Relaxed structures from a DFT study of P on La's site in LaAlO3 (R-3c)

They can include metastable forms and reference structures, such as a clean host or a free molecule. Learned potentials proposed many of the starting structures, and made any amorphous part.

A periodic cell (Al16La15O48P, charge +2), relaxed in r2SCAN with forces of up to 0.22 eV/Å left:
80
Lattice="-5.3688 3.0997 8.7405 -5.3688 -3.0997 -8.7405 0 -6.1993 8.7405" pbc="T T T"
Al -5.362 -3.11 -8.676
P -6.051 -2.723 -4.368
O -5.705 -4.238 -3.712
O -4.567 -2.263 -3.74
O -6.858 -2.245 -3.042
Al -5.366 -3.108 -1.975
O -3.911 -3.956 -1.424
La -5.355 -6.268 -1.039
O -6.579 -3.997 -0.994
O -5.179 -1.607 -1.005
La -8.136 -1.509 -0.956
La -2.619 -1.536 -1.039
Al -2.697 -4.647 -0.012
Al -5.348 0.008 0.044
O -5.417 -7.68 0.976
O -4.181 -5.305 0.952
O -8.07 -3.097 1.046
O -2.895 -3.042 0.96
O -6.715 -0.799 1.044
O -1.415 -0.805 0.975
O -9.361 -0.787 1.051
La -5.385 -3.103 1.195
O -6.836 -5.503 1.362
O -4.01 -0.619 1.355
Al -5.268 -6.255 2.174
Al -2.593 -1.626 2.169
Al -8.105 -1.527 2.2
O -3.754 -6.876 3.019
O -1.303 -2.63 3.023
O -6.642 -2.382 3.193
La -2.671 -4.665 3.258
La -8.09 -4.581 3.254
O -9.306 -2.433 3.305
O -7.908 -0.029 3.3
La -5.447 -0.011 3.253
O -5.318 -4.743 3.382
O -3.93 -2.307 3.385
O -6.306 -7.441 3.601
O -2.066 -0.127 3.583
Al -5.387 -3.093 4.397
O -8.175 -6.092 5.329
O -4.168 0.795 5.321
O -2.834 -6.195 5.427
O -6.796 -3.833 5.43
O -1.417 -3.773 5.425
La -8.035 -1.562 5.375
O -5.474 -1.512 5.435
La -5.341 -6.026 5.563
O -4.122 -3.822 5.622
O -9.518 -3.642 5.619
La -2.833 -1.673 5.557
O -6.975 0.771 5.617
Al -8.078 -4.614 6.563
Al -2.697 -4.646 6.587
Al -5.418 -0.003 6.557
O -6.673 -5.526 7.536
O -1.299 -5.464 7.541
O -3.934 -0.784 7.534
O -9.363 -5.448 7.643
O -5.306 1.528 7.635
O -3.974 -5.443 7.739
La -5.421 -3.071 7.736
O -2.614 -3.143 7.737
O -7.952 -3.162 7.754
O -6.619 -0.814 7.76
Al -2.687 -1.583 8.784
La -8.076 -4.695 9.829
La -2.611 -4.695 9.789
O -5.508 -4.597 9.774
O -4.138 -2.268 9.769
La -5.343 0.031 9.832
O -6.812 -2.261 10.005
Al -5.356 -3.114 10.936
O -3.8 -4.019 11.778
O -6.524 -3.935 12.168
O -5.206 -1.686 12.161
Al -8.067 -4.631 13
Al -5.394 -0.003 13.003
Al -2.857 -4.549 13.179
La -5.45 -3.059 14.253

A periodic cell (Al16La15O48P), relaxed in r2SCAN with forces of up to 0.18 eV/Å left:
80
Lattice="-5.3688 3.0997 8.7405 -5.3688 -3.0997 -8.7405 0 -6.1993 8.7405" pbc="T T T"
P -6.231 -2.916 -5.71
Al -5.394 -6.146 -4.38
Al -2.746 -1.567 -4.395
O -5.434 -4.643 -3.273
O -4.034 -2.189 -3.178
O -6.796 -2.184 -3.109
Al -5.391 -3.092 -2.232
O -4.007 -3.932 -1.177
La -2.728 -1.554 -1.172
La -5.334 -6.157 -1.133
O -6.706 -3.962 -1.088
La -8.059 -1.539 -1.036
O -5.361 -1.634 -0.932
Al -2.692 -4.621 -0.002
O -5.154 -7.559 0.854
O -2.586 -2.886 0.874
O -8.022 -3.029 1.015
O -9.319 -0.717 1.026
La -5.431 -3.081 1.076
O -6.782 -5.442 1.195
O -4.071 -5.142 1.18
O -6.684 -0.681 1.167
O -3.971 -0.614 1.222
O -1.248 -0.373 1.484
Al -5.302 -6.2 2.136
Al -2.749 -1.645 2.202
Al -8.115 -1.504 2.207
O -6.608 -7.47 3.057
O -3.925 -6.897 3.189
O -9.381 -2.454 3.224
O -4.065 -2.458 3.183
O -1.408 -2.523 3.187
O -6.72 -2.389 3.231
La -2.691 -4.684 3.305
La -8.093 -4.565 3.269
La -5.466 -0.003 3.301
O -5.536 -4.823 3.445
O -7.952 -0.061 3.382
O -2.467 -0.157 3.505
Al -5.405 -3.099 4.384
Al -2.751 1.585 4.472
O -7.951 -6.052 5.211
O -5.294 -1.438 5.327
O -2.655 -6.127 5.381
La -8.163 -1.494 5.409
La -5.36 -6.235 5.473
O -9.407 -3.781 5.524
O -4.056 -3.827 5.495
O -1.367 -3.814 5.537
O -6.747 0.841 5.54
O -4.09 0.942 5.54
O -6.744 -3.686 5.574
La -2.666 -1.612 5.574
Al -8.062 -4.637 6.542
Al -2.71 -4.653 6.555
Al -5.405 0.008 6.572
O -9.41 -5.598 7.456
O -6.721 -5.518 7.56
O -4.048 -5.508 7.588
La -5.451 -3.067 7.614
O -6.71 -0.94 7.554
O -4.023 -0.78 7.604
O -1.39 -5.485 7.692
O -2.765 -3.136 7.718
O -8.121 -3.225 7.846
O -5.534 1.469 7.873
Al -5.385 -6.187 8.745
Al -10.674 -6.132 8.747
Al -2.71 -1.53 8.758
O -5.381 -4.526 9.681
La -2.809 -4.546 9.715
La -8.069 -4.679 9.889
O -6.752 -2.204 9.936
O -4.073 -2.208 9.883
La -5.359 0.025 9.885
Al -5.386 -3.089 10.932
O -3.947 -4.019 11.904
O -6.66 -3.976 11.99
O -5.359 -1.664 12.169
La -5.435 -3.063 14.21

A periodic cell (Al40La39O120P), relaxed in r2SCAN:
200
Lattice="-2.6844 -4.6495 13.1107 8.0532 7.7492 8.7405 -13.4219 1.5498 4.3702" pbc="T T T"
P -0.856 0.168 3.009
O -1.212 1.809 3.058
O 1.472 2.434 3.211
O -2.476 -0.14 3.457
Al -8.043 1.542 4.377
Al -2.724 1.569 4.462
O -2.538 3.208 5.252
O 2.789 3.164 5.374
O -6.744 0.734 5.5
O -9.4 0.885 5.496
O -4.085 0.906 5.477
La 0.059 3.039 5.48
La -5.393 3.105 5.492
O -1.43 0.847 5.611
O 1.349 0.925 5.577
Al -0.001 -0.005 6.514
Al -2.67 4.645 6.547
Al -10.768 0.023 6.568
Al -5.367 -0.018 6.556
Al 2.689 4.634 6.559
O -6.662 -0.957 7.59
O -1.31 -0.904 7.625
O -3.976 -0.762 7.612
O -9.299 3.733 7.631
O -3.942 3.667 7.573
O 1.406 3.712 7.612
O -6.619 3.913 7.593
O -1.272 3.874 7.566
O 4.091 3.879 7.587
La 5.342 6.188 7.57
O -10.679 1.491 7.721
La -8.079 1.528 7.657
O -5.466 1.469 7.737
La -2.656 1.526 7.696
O -0.066 1.467 7.777
O 2.62 6.113 7.778
Al -10.766 3.069 8.718
Al -5.354 3.088 8.738
Al 0.004 3.091 8.74
Al -2.68 -1.554 8.757
O -7.92 0.062 9.738
O -5.213 4.72 9.728
O 0.1 4.716 9.725
La -5.374 -0.001 9.831
La 0.018 -0.001 9.819
La -10.843 0.054 9.753
O -2.585 0.06 9.762
La -8.068 4.625 9.82
La 2.653 4.622 9.825
La -2.682 4.653 9.848
O -1.377 -2.347 9.867
O -4.061 -2.195 9.898
O -13.386 -0.025 9.857
O -9.431 2.314 9.898
O -4.09 2.28 9.895
O 1.295 2.328 9.914
O -6.758 2.495 9.88
O -1.406 2.486 9.868
O -1.371 6.95 9.872
O 1.333 7.107 9.897
O 4.068 7.052 9.938
O 6.8 7.377 10.201
Al -8.054 1.546 10.923
Al -2.681 1.551 10.936
Al 5.327 6.087 10.938
Al -5.374 6.201 10.95
Al 0.001 6.185 10.922
O -6.654 5.228 11.943
La -13.4 -1.536 12.002
La -8.108 -1.532 11.964
La -2.651 -1.541 12.001
O -9.341 0.605 11.967
O -3.953 0.612 12.007
O 1.411 0.589 11.965
O -12.033 0.77 11.981
O -6.648 0.806 11.963
O -1.265 0.82 11.961
La -10.727 3.077 12.001
La -5.375 3.105 12.013
La 0.007 3.091 12.028
O -1.291 5.268 11.97
O 4.043 5.292 11.956
O 1.387 5.421 11.969
O -3.976 5.474 11.994
La -2.662 7.744 12.042
La 2.613 7.725 12.034
O -4.021 -3.867 12.059
O -5.495 -1.593 12.073
O -0.125 -1.634 12.133
O -8.15 3.014 12.145
O -2.798 3.042 12.103
O 2.591 3.015 12.142
O -0.059 7.676 12.098
O -10.831 -1.649 12.152
O -5.591 7.687 12.202
Al -10.735 0.001 13.11
Al -5.369 0.012 13.104
Al 0.009 -0.006 13.113
Al -2.683 4.646 13.115
Al 2.684 4.644 13.123
Al -8.037 4.66 13.106
O -2.425 -2.951 13.99
O -7.914 6.361 14.016
O -7.995 -3.013 14.072
La -5.488 -3.002 14.069
O -10.622 1.645 14.086
O -5.286 1.614 14.111
O 0.159 1.624 14.094
O -2.563 6.233 14.134
O 2.805 6.26 14.104
O -3.975 8.47 14.116
O -6.762 -0.639 14.239
La 2.689 1.54 14.209
La -8.062 1.551 14.193
La -2.686 1.567 14.198
O -1.394 3.813 14.242
O -4.079 4.023 14.248
La -5.316 6.221 14.25
La -0.027 6.201 14.224
O -4.107 -0.855 14.29
O -9.448 -0.77 14.279
O -12.117 -0.601 14.277
O -1.408 -0.527 14.261
O -6.763 3.886 14.278
O 3.987 3.855 14.253
O 1.293 4.044 14.27
O -9.426 4.078 14.281
La 5.428 6.139 14.29
Al -13.412 -1.554 15.293
Al -8.056 -1.556 15.295
Al -2.608 -1.576 15.251
Al -10.726 3.099 15.302
Al -5.363 3.105 15.297
Al 0.002 3.082 15.295
O -14.727 -2.522 16.247
O -9.32 -2.491 16.348
O -6.594 -2.407 16.283
O -12.017 -2.308 16.349
O -1.294 2.094 16.322
O -6.664 2.173 16.347
O -9.331 2.312 16.326
O -3.969 2.292 16.317
O -6.735 6.821 16.305
O -3.953 6.781 16.347
O -1.286 6.973 16.342
La -10.744 -0.01 16.395
La 0.025 -0.027 16.387
La -5.384 0.057 16.374
O 1.404 2.362 16.352
La -8.027 4.611 16.419
La 2.676 4.638 16.385
La -2.692 4.653 16.392
O -2.878 -0.185 16.537
O -8.108 -0.107 16.506
O -5.424 4.544 16.513
O -0.133 4.554 16.491
O 5.273 4.587 16.473
Al -16.027 -3.055 17.488
Al -8.051 1.532 17.491
Al -2.694 1.516 17.484
Al 2.692 1.547 17.474
Al -5.373 6.23 17.469
Al -0.012 6.193 17.48
O -2.567 3.169 18.445
O -10.612 -1.499 18.491
O -7.965 3.146 18.488
O 2.811 3.153 18.498
La -13.415 -1.602 18.64
O -12.135 0.73 18.627
O -6.768 0.746 18.643
O -1.399 0.748 18.639
O -9.451 0.913 18.607
O 1.292 0.931 18.621
O -4.088 0.976 18.649
La -5.366 3.123 18.587
La -0.021 3.098 18.559
O -4.07 5.4 18.629
O 1.294 5.38 18.596
O -6.76 5.522 18.628
O -1.392 5.59 18.638
Al -10.729 -0.005 19.67
Al -8.052 4.628 19.677
Al -2.688 4.646 19.659
Al 2.681 4.644 19.652
La -2.69 1.542 20.747
O -9.344 3.721 20.716
O -3.982 3.688 20.686
O 1.37 3.732 20.7
O -6.669 3.878 20.735
O -1.306 3.853 20.697
O -10.828 1.492 20.844
La -8.044 1.545 20.767
O -5.49 1.455 20.898
Al -0.004 3.096 21.849
Al -5.363 3.099 21.865
O -5.215 4.725 22.829
La -2.687 4.645 22.939
La -8.041 4.657 22.939
O -9.441 2.292 22.992
O -6.764 2.52 23.05

A periodic cell (Al16La15O48P), relaxed in r2SCAN:
80
Lattice="-5.3688 3.0997 8.7405 -5.3688 -3.0997 -8.7405 0 -6.1993 8.7405" pbc="T T T"
P -5.107 -3.923 -5.714
Al -8.002 -1.582 -4.399
Al -2.719 -1.584 -4.385
Al -5.361 -6.258 -4.27
O -3.999 -2.374 -3.28
O -6.808 -2.348 -3.169
O -5.481 -4.767 -3.133
Al -5.36 -3.112 -2.236
La -8.029 -1.569 -1.167
O -3.949 -3.855 -1.12
O -5.292 -1.517 -1.145
La -2.734 -1.527 -1.144
La -5.36 -6.191 -1.049
O -6.64 -3.808 -0.935
Al -8.049 -4.656 0
Al -5.385 -0.009 -0.01
O -1.608 -0.67 0.841
O -6.94 -0.776 0.878
O -5.484 -7.684 0.998
O -4.1 -5.421 1.007
La -5.335 -3.145 1.066
O -6.796 -5.396 1.186
O -8.241 -3.1 1.188
O -2.66 -3.117 1.162
O -4.242 -0.898 1.203
O -9.782 -0.86 1.493
Al -2.707 -1.473 2.133
Al -5.373 -6.262 2.201
Al -7.937 -1.548 2.195
O -0.949 -1.988 3.029
O -6.577 -2.317 3.147
O -3.909 -6.911 3.186
O -7.838 0.033 3.216
O -2.77 0.043 3.217
La -7.997 -4.713 3.296
La -2.744 -4.718 3.263
O -5.274 -4.633 3.257
La -5.327 0.03 3.297
O -6.702 -6.851 3.374
O -3.795 -2.371 3.432
O -9.374 -2.045 3.493
Al -5.347 -3.116 4.374
O -1.515 -3.854 5.201
O -6.833 -3.85 5.328
La -5.36 -6.312 5.398
O -4.096 0.78 5.382
O -8.127 -6.231 5.506
O -2.796 -6.221 5.49
O -5.431 -1.558 5.453
La -2.652 -1.514 5.464
O -9.501 -3.958 5.567
O -4.16 -3.927 5.598
La -8.009 -1.49 5.556
O -6.745 0.78 5.558
Al -2.685 -4.647 6.536
Al -5.348 -0.005 6.549
Al -8.037 -4.672 6.566
O -1.179 -5.379 7.419
O -6.558 -5.374 7.508
La -5.351 -3.177 7.62
O -7.995 -3.103 7.63
O -2.546 -3.07 7.59
O -3.944 -0.778 7.557
O -6.642 -0.811 7.706
O -5.266 1.536 7.711
O -3.879 -5.41 7.835
O -9.239 -5.512 7.871
Al -0.086 -6.164 8.739
Al -8.054 -1.569 8.754
O -4.119 -2.384 9.681
La -5.386 -0.149 9.707
O -5.483 -4.706 9.891
La -8.077 -4.64 9.881
La -2.644 -4.639 9.888
O -6.785 -2.37 9.904
Al -5.368 -3.103 10.925
O -5.25 -1.411 11.928
O -3.967 -3.806 11.958
O -6.616 -3.798 12.16
La -5.354 -3.155 14.19

A periodic cell (Al40La39O120P), relaxed in r2SCAN:
200
Lattice="-2.6844 -4.6495 13.1107 8.0532 7.7492 8.7405 -13.4219 1.5498 4.3702" pbc="T T T"
O -2.846 0.04 3.234
O 1.465 2.479 3.232
La -5.376 0.037 3.285
Al -2.66 1.536 4.353
Al -8.087 1.558 4.37
O -9.617 0.805 5.277
O -4.176 0.848 5.369
La -0.01 2.985 5.396
La -2.677 -1.478 5.474
O 1.323 0.82 5.488
O -8.096 3.059 5.523
La -5.358 3.096 5.462
O -2.689 3.073 5.518
O 2.708 3.073 5.524
O -6.882 0.67 5.555
O -1.502 0.7 5.599
Al -0.007 -0.007 6.522
Al -10.632 0.015 6.571
Al -5.383 0.009 6.561
Al -2.687 4.64 6.554
Al 2.661 4.647 6.552
P -13.153 0.717 7.392
O -9.298 -0.722 7.566
O -3.91 -0.669 7.561
O -10.595 1.596 7.578
O -5.397 1.573 7.631
La -2.686 1.555 7.641
O -0.026 1.578 7.621
O -6.61 3.96 7.575
O -1.238 3.988 7.592
O 4.133 3.999 7.606
La 5.33 6.222 7.63
La -8.044 1.593 7.68
O -6.597 -0.835 7.76
O -1.23 -0.813 7.804
O -3.922 3.831 7.754
O 1.452 3.84 7.781
O -9.287 3.873 7.782
Al -2.698 -1.545 8.749
Al -10.775 3.079 8.736
Al -5.372 3.11 8.74
Al -0.012 3.098 8.736
Al -8.061 -1.549 8.753
O 6.44 7.119 9.618
O -4.18 -2.263 9.688
O -1.464 2.369 9.727
O 1.178 7.027 9.691
La -5.368 -0.004 9.83
La -0.015 0.004 9.829
O -6.815 2.394 9.755
O -5.355 4.647 9.846
La -2.692 4.629 9.819
La 2.662 4.642 9.83
La -8.085 4.654 9.842
O -1.491 -2.453 9.95
O -8.05 -0.012 9.86
O -2.702 -0.024 9.88
La -10.725 0.077 9.925
O -9.478 2.24 9.906
O -4.145 2.247 9.913
O 1.217 2.218 9.909
O -0.002 4.612 9.901
O 3.826 6.815 9.911
O -1.49 6.857 9.91
O -13.462 -0.119 9.986
Al -5.377 -3.091 10.926
Al 2.668 1.546 10.928
Al -8.054 1.557 10.935
Al -2.687 1.555 10.928
Al -5.38 6.203 10.91
Al 0.001 6.204 10.924
Al 5.338 6.277 10.882
O -3.879 -3.776 11.853
O -1.24 0.866 11.948
O -3.915 5.504 11.935
O 1.496 5.545 11.931
La -2.674 7.73 11.947
La -8.047 -1.555 12.029
O -10.783 -1.519 11.985
O -5.37 -1.514 11.979
La -2.7 -1.529 12.046
O -0.042 -1.543 12.015
O -11.98 0.867 11.989
O -6.608 0.873 11.951
La -10.772 3.108 12.003
O -8.091 3.117 12.006
La -5.371 3.065 11.99
O -2.665 3.138 11.978
La -0.01 3.092 12.017
O 2.659 3.132 11.986
O -0.017 7.786 11.968
La -13.429 -1.525 12.072
O -9.295 0.711 12.117
O 1.444 0.721 12.127
O -3.931 0.765 12.13
O -6.611 5.337 12.089
O -5.355 7.742 12.072
O 4.263 5.333 12.156
O -1.222 5.407 12.174
Al -2.774 -4.604 13.122
Al -10.751 0 13.135
Al -5.38 0.007 13.118
Al -0.014 0.003 13.119
Al -8.075 4.646 13.112
Al -2.687 4.646 13.117
Al 2.703 4.655 13.112
O -2.703 -3.026 14.116
O -12.22 -0.713 14.122
O -6.845 -0.73 14.089
O -1.457 -0.699 14.123
O -9.51 3.946 14.126
O -4.15 3.887 14.069
O 1.202 3.952 14.084
La -5.401 6.053 14.075
La -8.064 1.543 14.203
La -2.7 1.524 14.217
La 2.668 1.54 14.212
O -0.004 1.55 14.227
La 0.034 6.185 14.202
O 2.695 6.184 14.227
O -8.06 -3.134 14.263
La -5.337 -3.071 14.272
O -9.53 -0.883 14.279
O -4.143 -0.822 14.264
O -10.71 1.525 14.253
O -5.392 1.525 14.259
O -6.822 3.787 14.269
O -1.479 3.812 14.306
O 3.869 3.755 14.299
O -7.97 6.187 14.273
O -2.804 6.203 14.298
O -4.431 8.408 14.586
Al -13.433 -1.562 15.336
Al -2.704 -1.588 15.315
Al -8.068 -1.541 15.304
Al -5.376 3.101 15.299
Al -0.001 3.104 15.295
O -6.341 7.332 16.168
O -11.953 -2.218 16.299
O -6.638 -2.197 16.343
O -8.078 0.059 16.331
O -2.709 0.056 16.339
O -9.297 2.434 16.332
O 1.459 2.419 16.296
O -3.924 2.459 16.335
O 5.371 4.687 16.336
O -5.348 4.785 16.297
La -10.756 -0.006 16.398
La -5.365 -0.025 16.395
La -0.023 -0.001 16.4
La -8.107 4.601 16.367
La -2.647 4.589 16.405
O -0.004 4.667 16.37
La 2.681 4.652 16.385
O -9.296 -2.35 16.524
O -4.01 -2.245 16.479
O -6.607 2.339 16.517
O -1.242 2.303 16.502
O -14.609 -2.476 16.59
O -4.019 7.218 16.578
Al -2.691 1.532 17.494
Al -8.065 1.551 17.485
Al 2.677 1.558 17.48
Al -5.376 6.146 17.582
O -6.895 5.487 18.36
O -9.524 0.807 18.462
O -4.164 0.842 18.47
O 1.217 0.822 18.459
O -1.477 5.484 18.463
La -13.475 -1.512 18.63
O -1.474 0.648 18.636
O -6.838 0.679 18.64
O -8.065 3.065 18.63
La -5.378 3.057 18.591
O -2.659 3.064 18.623
La 0 3.102 18.585
O 2.653 3.088 18.595
O -4.132 5.297 18.608
O -12.205 0.693 18.658
O 1.2 5.337 18.676
Al -10.752 0.002 19.674
Al -8.069 4.66 19.655
Al -2.684 4.653 19.671
O -6.579 4.002 20.65
La -2.689 1.53 20.742
O -10.723 1.588 20.725
O -5.409 1.582 20.718
O -0.037 1.594 20.694
O -1.215 4.005 20.686
La -8.071 1.546 20.753
O -9.27 3.84 20.889
O -3.906 3.817 20.868
O 1.47 3.828 20.895
Al -5.377 3.106 21.836
Al -0.015 3.103 21.856
O -6.849 2.405 22.835
La -2.684 4.648 22.944
La -8.07 4.652 22.939
O -9.52 2.259 23.044
O -5.362 4.621 22.987

A periodic cell (Al16La15O48P), relaxed in r2SCAN with forces of up to 0.16 eV/Å left:
80
Lattice="-5.3688 3.0997 8.7405 -5.3688 -3.0997 -8.7405 0 -6.1993 8.7405" pbc="T T T"
P -5.291 -2.183 -5.798
O -5.288 -4.731 -3.188
O -6.856 -2.414 -3.168
O -4.047 -2.213 -3.177
Al -5.391 -3.117 -2.228
La -5.382 -6.177 -1.17
O -6.655 -4.018 -1.058
O -3.991 -3.817 -1.082
La -8.075 -1.593 -1.074
O -5.492 -1.58 -1.06
La -2.694 -1.618 -1.075
Al -2.696 -4.671 0
Al -5.378 -0.024 0.003
O -9.422 -0.952 1.004
O -1.474 -0.715 1.027
O -6.826 -5.626 1.113
O -4.099 -5.365 1.129
O -7.915 -3.133 1.105
O -2.6 -3.115 1.063
La -5.386 -3.029 1.068
O -4.113 -0.873 1.119
O -6.774 -0.691 1.078
O -5.26 -7.9 1.322
Al -5.415 -6.021 2.13
Al -2.664 -1.552 2.21
Al -8.108 -1.544 2.201
O -4.007 -2.505 3.249
O -6.532 -7.3 3.252
O -4.166 -7.148 3.263
La -8.125 -4.609 3.291
La -2.624 -4.582 3.292
O -9.325 -2.5 3.285
O -1.383 -2.41 3.27
O -6.656 -2.265 3.262
O -2.898 -0.061 3.332
O -8.048 -0.026 3.284
La -5.408 -0.049 3.3
O -5.537 -4.739 3.358
Al -5.39 -3.115 4.385
Al -0.021 -3.058 4.356
Al -8.044 1.469 4.41
Al -2.722 1.475 4.407
O -7.906 -6.183 5.392
O -2.61 -6.191 5.397
La -8.136 -1.529 5.407
O -5.219 -1.542 5.44
La -2.641 -1.533 5.423
O -9.483 -3.997 5.481
O -4.128 -4.008 5.488
O -1.423 -3.793 5.479
O -6.805 -3.723 5.486
O -6.778 0.656 5.487
O -4.141 0.927 5.475
La -5.376 -6.216 5.57
Al -2.702 -4.653 6.559
Al -8.066 -4.647 6.551
Al -5.379 -0.017 6.557
O -6.648 -5.339 7.629
La -5.379 -3.048 7.624
O -6.662 -0.916 7.638
O -3.97 -0.672 7.637
O -5.525 1.524 7.637
O -3.959 -5.578 7.655
O -9.354 -5.524 7.684
O -1.263 -5.294 7.682
O -8.199 -3.134 7.685
O -2.851 -3.127 7.666
Al -2.712 -1.569 8.744
Al -5.39 3.005 8.746
La -7.952 -4.697 9.793
O -5.285 -4.651 9.815
La -2.769 -4.731 9.801
O -4.133 -2.199 9.825
O -6.801 -2.44 9.856
La -5.387 0.052 9.884
Al -5.373 -3.102 10.923
O -6.696 -3.976 12.012
O -3.904 -3.791 11.969
O -5.473 -1.598 12.059
La -5.4 -3.1 14.214

A periodic cell (Al16La15O48P, charge +2), relaxed in HSE06:
80
Lattice="-5.3688 3.0997 8.7405 -5.3688 -3.0997 -8.7405 0 -6.1993 8.7405" pbc="T T T"
Al -5.378 -3.095 -8.684
O -5.869 -2.016 -5.328
P -4.826 -2.833 -4.625
O -5.242 -4.13 -3.842
O -4.277 -2 -3.381
O -6.971 -2.376 -2.983
Al -5.514 -3.045 -2.025
O -3.972 -3.824 -1.364
La -5.342 -6.268 -1.077
O -6.594 -4.19 -1.123
La -2.664 -1.529 -1.06
La -8.127 -1.523 -1.043
O -5.501 -1.626 -0.905
Al -2.7 -4.628 -0.033
O -5.139 -7.634 0.919
O -2.654 -3.008 0.917
O -4.152 -5.148 1.021
O -7.817 -3.095 0.984
O -9.429 -0.932 0.971
O -1.484 -0.649 1.007
La -5.355 -3.041 1.145
O -4.12 -0.783 1.18
O -6.833 -5.674 1.283
O -6.834 -0.548 1.263
Al -5.196 -6.185 2.089
Al -8.155 -1.64 2.114
Al -2.638 -1.518 2.195
O -3.738 -6.715 3.128
O -9.37 -2.622 3.102
O -1.35 -2.472 3.133
La -8.094 -4.665 3.213
La -2.654 -4.564 3.239
O -4.051 -2.524 3.201
O -6.751 -2.2 3.303
La -5.313 -0.05 3.273
O -5.572 -4.817 3.38
O -8.811 -0.005 3.422
O -2.885 -0.143 3.461
Al -5.385 -3.098 4.379
Al -2.772 1.416 4.482
O -7.885 -6.14 5.258
O -2.481 -6.075 5.378
O -5.268 -1.493 5.389
O -6.958 0.65 5.44
La -5.417 -6.02 5.54
O -4.07 -3.91 5.491
O -9.448 -3.753 5.499
O -6.723 -3.747 5.537
O -1.335 -3.562 5.524
La -7.967 -1.639 5.509
La -2.723 -1.562 5.474
O -4.238 0.995 5.465
Al -8.051 -4.634 6.544
Al -5.406 0.007 6.541
Al -2.668 -4.613 6.563
O -9.346 -5.575 7.514
O -3.973 -5.613 7.581
O -6.669 -5.411 7.608
O -1.267 -5.332 7.596
O -6.653 -0.944 7.599
O -3.941 -0.694 7.574
O -8.145 -3.155 7.73
La -5.342 -3.06 7.7
O -5.561 1.509 7.657
O -2.85 -3.176 7.757
Al -2.693 -1.585 8.746
Al -5.382 -6.182 8.774
O -5.234 -4.551 9.698
La -2.671 -4.729 9.798
La -8.042 -4.639 9.801
La -5.435 0.065 9.793
O -6.82 -2.359 9.914
O -4.138 -2.099 9.855
Al -5.345 -3.114 10.903
O -3.723 -3.88 11.865
O -6.545 -4.171 11.958
O -5.46 -1.74 12.179
Al -5.376 -0.04 12.961
Al -7.948 -4.444 13.072
La -5.358 -3.046 14.261

A periodic cell (Al16La15O48P, charge +1, net moment 1 μB), relaxed in HSE06:
80
Lattice="-5.3688 3.0997 8.7405 -5.3688 -3.0997 -8.7405 0 -6.1993 8.7405" pbc="T T T"
Al -5.371 -3.113 -8.683
P -4.724 -3.037 -4.646
Al -7.993 -1.589 -4.382
O -5.154 -4.285 -3.794
O -4.292 -2.083 -3.451
O -6.857 -2.355 -3.079
Al -5.49 -3.045 -2.024
O -3.963 -3.832 -1.341
O -6.609 -4.184 -1.2
La -8.113 -1.522 -1.084
La -5.369 -6.28 -1.04
La -2.655 -1.507 -1.034
O -5.491 -1.64 -0.91
Al -2.696 -4.654 -0.009
O -7.804 -3.064 0.935
O -2.668 -3.038 0.937
O -5.241 -7.683 0.979
O -9.408 -0.923 0.986
O -1.459 -0.697 1.002
O -4.14 -5.242 1.061
O -6.807 -5.53 1.168
La -5.345 -3.107 1.164
O -4.095 -0.782 1.162
O -6.813 -0.536 1.264
Al -8.117 -1.66 2.109
Al -5.353 -6.262 2.209
Al -2.628 -1.534 2.192
O -9.358 -2.683 3.075
O -1.342 -2.489 3.146
O -3.833 -6.83 3.19
La -8.06 -4.725 3.214
La -2.695 -4.591 3.238
O -4.007 -2.454 3.221
O -6.586 -7.089 3.345
O -5.482 -4.666 3.336
O -6.731 -2.21 3.297
La -5.271 -0.023 3.256
O -2.798 -0.096 3.385
O -8.671 -0.143 3.454
Al -5.359 -3.084 4.367
O -8.013 -6.105 5.369
La -5.476 -6.053 5.447
O -2.49 -6.085 5.365
O -5.274 -1.494 5.387
La -2.706 -1.53 5.436
O -4.15 0.946 5.445
O -4.056 -3.898 5.487
O -9.445 -3.759 5.518
O -6.71 -3.774 5.535
O -1.338 -3.566 5.546
O -6.935 0.665 5.464
La -7.901 -1.682 5.559
Al -5.373 -0.001 6.54
Al -8.067 -4.645 6.568
Al -2.674 -4.627 6.565
O -3.989 -5.632 7.547
O -9.37 -5.546 7.584
O -6.68 -5.431 7.611
O -1.28 -5.37 7.6
O -6.634 -0.958 7.615
O -3.928 -0.716 7.563
O -5.514 1.498 7.648
O -8.133 -3.162 7.735
La -5.305 -3.107 7.706
O -2.844 -3.2 7.776
Al -2.679 -1.579 8.73
Al -5.372 -6.186 8.763
O -5.222 -4.552 9.685
La -8.089 -4.642 9.816
La -5.415 0.046 9.805
La -2.598 -4.706 9.896
O -6.817 -2.368 9.926
O -4.131 -2.091 9.87
Al -5.36 -3.126 10.912
O -6.613 -4.196 11.922
O -3.898 -3.871 11.899
O -5.504 -1.758 12.2
Al -5.369 -0.078 12.98
Al -7.947 -4.459 13.091
La -5.308 -3.089 14.25
